Calculated properties

* SrPd2In (R-3m, No. 166): SevenNet-0 (machine-learned potential) arithmetic mean of the Voigt and Reuss shear moduli 22.54 GPa, Young's modulus (Voigt–Reuss–Hill average) 59.99 GPa, C11 114.8 GPa, C12 55.47 GPa, C13 36.15 GPa, C33 70.37 GPa
* MgAl2O4 (Cmcm, No. 63): PBEsol arithmetic mean of the Voigt and Reuss shear moduli 126.6 GPa, Young's modulus (Voigt–Reuss–Hill average) 315.9 GPa, ν (Hill average) 0.247, aggregate compressional wave velocity VP 9.786 km s⁻¹, transverse sound velocity vt of the polycrystalline aggregate 5.670 km s⁻¹, Debye temperature (elastic) 915.6 K; vs measured: MgAl2O4 (Fd-3m): Poisson's ratio = 0.28 (300 K, isotropic aggregate average, from elastic constants), transverse speed of sound = 5.62 km/s (Voigt-Reuss-Hill average of measured elastic constants); MgAl2O4 (cubic, Fd-3m): shear modulus = 108.5 GPa, Young's modulus = 271 GPa (293 K, polycrystal average from single-crystal data); MgAl2O4 (spinel, Fd-3m): longitudinal speed of sound = 9.93 km/s (isotropic polycrystalline average), Debye temperature = 850 K (single crystal)
* B2Al8P2Sb7As (Pm, No. 6): MACE-MPA-0 (machine-learned potential) arithmetic mean of the Voigt and Reuss shear moduli 27.57 GPa, Young's modulus (Voigt–Reuss–Hill average) 72.51 GPa, frequency of the highest optical mode at Γ in the computed cell 452.7 cm-1, alloy formation enthalpy from the R3m parent compounds BAl4PSb4 and BAl4PAs4 -6.507 meV atom⁻¹, ν (Hill average) 0.315, HV (empirical estimate) 4.163 GPa
* CaMg2CdTe2Se2 (I4/mmm, No. 139): PET-MAD-S 1.6 (machine-learned potential) arithmetic mean of the Voigt and Reuss shear moduli 31.26 GPa, Young's modulus (Voigt–Reuss–Hill average) 78.25 GPa, C11 99.16 GPa, C12 26.61 GPa, C13 30.05 GPa, C33 100.7 GPa
* Ti6V6CrCu2 (Fmmm, No. 69): MACE-MPA-0 (machine-learned potential) arithmetic mean of the Voigt and Reuss shear moduli 30.23 GPa, Young's modulus (Voigt–Reuss–Hill average) 83.70 GPa, frequency of the highest optical mode at Γ in the computed cell 230.2 cm-1, alloy formation enthalpy from the I4/mmm parent compounds Ti2V2Cu and Ti2V2Cr 6.056 meV atom⁻¹, ν (Hill average) 0.384, aggregate compressional wave velocity VP 5.200 km s⁻¹
* Sc3RhCo2Ge3 (Amm2, No. 38): PET-OMat-S (machine-learned potential) arithmetic mean of the Voigt and Reuss shear moduli 68.56 GPa, Young's modulus (Voigt–Reuss–Hill average) 175.5 GPa, ν (Hill average) 0.280, aggregate compressional wave velocity VP 5.781 km s⁻¹, transverse sound velocity vt of the polycrystalline aggregate 3.198 km s⁻¹, Debye temperature (elastic) 422.9 K
* CaCu2SiSe4 (I222): PET-OMat-S+D3(BJ) (machine-learned potential) arithmetic mean of the Voigt and Reuss shear moduli 20.64 GPa, Young's modulus (Voigt–Reuss–Hill average) 54.31 GPa, frequency of the highest optical mode at Γ in the computed cell 411.5 cm-1, ν (Hill average) 0.316, aggregate compressional wave velocity VP 3.873 km s⁻¹, transverse sound velocity vt of the polycrystalline aggregate 2.009 km s⁻¹
* Fe2CoPtNi2 (P4mm, No. 99): MACE-MPA-0 (machine-learned potential) arithmetic mean of the Voigt and Reuss shear moduli 72.97 GPa, Young's modulus (Voigt–Reuss–Hill average) 193.9 GPa, C11 307.7 GPa, C12 83.54 GPa, C13 170.1 GPa, C33 239.7 GPa
* ScHf2Zr3N6 (C2/m): PET-OMAD-S (machine-learned potential) arithmetic mean of the Voigt and Reuss shear moduli 150.2 GPa, Young's modulus (Voigt–Reuss–Hill average) 374.4 GPa, ν (Hill average) 0.246, aggregate compressional wave velocity VP 6.992 km s⁻¹, transverse sound velocity vt of the polycrystalline aggregate 4.057 km s⁻¹, Debye temperature (elastic) 593.5 K
* Fr9Bi2Sb (Immm): PET-MAD-S 1.6 (machine-learned potential) (remark: doubtful: it relaxed to a cell whose proportions differ from the given one's by over 8%) arithmetic mean of the Voigt and Reuss shear moduli 4.96 GPa, Young's modulus (Voigt–Reuss–Hill average) 13.20 GPa, frequency of the highest optical mode at Γ in the computed cell 78.48 cm-1, ν (Hill average) 0.332, aggregate compressional wave velocity VP 1.822 km s⁻¹, transverse sound velocity vt of the polycrystalline aggregate 0.914 km s⁻¹
* Fe13CoIr2 (P4/mmm, No. 123): PET-OMat-S (machine-learned potential) arithmetic mean of the Voigt and Reuss shear moduli 86.59 GPa, Young's modulus (Voigt–Reuss–Hill average) 218.7 GPa, C11 233.4 GPa, C12 118.6 GPa, C13 112.3 GPa, C33 229.7 GPa
* ordered AgCl0.5I0.25Br0.25 (I-4, No. 82): PET-OMAD-S (machine-learned potential) arithmetic mean of the Voigt and Reuss shear moduli 3.78 GPa, Young's modulus (Voigt–Reuss–Hill average) 10.95 GPa, frequency of the highest optical mode at Γ in the computed cell 190.0 cm-1, alloy formation enthalpy from the I-42d parent compounds Ag2ClBr and Ag2ClI -0.240 meV atom⁻¹, ν (Hill average) 0.449, aggregate compressional wave velocity VP 2.795 km s⁻¹